- AsTe in Fm3̄m, No. 225, +1% uniaxial strain along [001], other dimensions held: PBEsol calculated bandgap 0.00 eV
- Pb3H4Br2 in P-3m1: CAM-B3LYP calculated bandgap 2.90 eV
- Ca₃Ta₂O₃Te₄ in P6₃, No. 173: HSE06 calculated bandgap 0.00 eV
- Ga₇As₆Sb in R3m, No. 160, +3% biaxial strain in the (0001) plane, other dimensions held: PBEsol calculated bandgap 0.00 eV
- CrCo₄Ga₃ in P4/mmm, No. 123, at 12 GPa: PBEsol calculated bandgap 0.00 eV
- Mg₃SnSi₂O₈ in C2/m, No. 12, +2% biaxial strain in the (100) plane: PBEsol+D3 calculated bandgap 2.33 eV
- USn in P6₃/mmc, No. 194: HSE06 calculated bandgap 0.00 eV
- Hf2GeSiO8 in P-4m2, +1% biaxial strain in the (001) plane: HSE06@PBE calculated bandgap 4.34 eV
- AlNb₂Mo in Fm3̄m, No. 225: HSE06 calculated bandgap 0.00 eV
- Li₃AsSSe₃ in Cm, No. 8, Cm order with 50% unlike pairs: mBEEF calculated bandgap 2.12 eV
- Cd₂Hg₃S₃Se₂ in Imm2, No. 44: GW (G0W0 from r2SCAN) calculated bandgap 0.37 eV
- NbAu₂Co in P4/mmm, No. 123: vdW-DF-cx calculated bandgap 0.00 eV
- Sb2STe2 in P2/m, -2% uniaxial strain along [010]: HSE06+D3 calculated bandgap 0.54 eV
- BeAg₂GeSe₄ in C2, No. 5: PBEsol+D3(BJ) calculated bandgap 0.61 eV
- chalcopyrite magnesium silicon phosphide in I4̄2d, No. 122: PBEsol calculated bandgap 1.15 eV [lab value: band gap 2.34 eV (chalcopyrite, UV-vis-NIR transmittance)]
- BaIn2O4 in R-3m, on the lattice of BaBi2O4: r2SCAN+D4 calculated bandgap 1.18 eV [lab value: unstrained BaIn2O4 (monoclinic, P21/c): band gap 2.8 eV (powder, diffuse reflectance)]
- LaY₃Ag₄O₄ in I4mm, No. 107, +2% biaxial strain in the (100) plane, other dimensions held: AM05 calculated bandgap 0.00 eV
- BaSrAu₂O₈ in P1, No. 1: MN15 calculated bandgap 3.85 eV
- C₂H₇N₃O₂ in P1̄, No. 2, at 1 GPa: rVV10 calculated bandgap 3.41 eV
- B₄P₃As in Amm2, No. 38, on the lattice of B4P3Sb: HSE06 calculated bandgap 1.91 eV
- PbO2 in I41/amd: r2SCAN calculated bandgap 0.16 eV [lab value: PbO2 (β, P42/mnm): optical gap 1.7 eV]
- KSbF₆ (potassium hexafluoroantimonate) in Fm3̄m, No. 225: HSE06 calculated bandgap 7.46 eV
- IrRh₂Fe₃Co₂ in Fmmm, No. 69: SOGGA calculated bandgap 0.00 eV
- SrTa2O6 in C2/m, +1.5% biaxial strain in the (100) plane, other dimensions held: PBEsol calculated bandgap 4.00 eV [lab value: unstrained SrTa2O6 (Pnma): band gap 4.4 eV (powder, diffuse-reflection absorption spectroscopy)]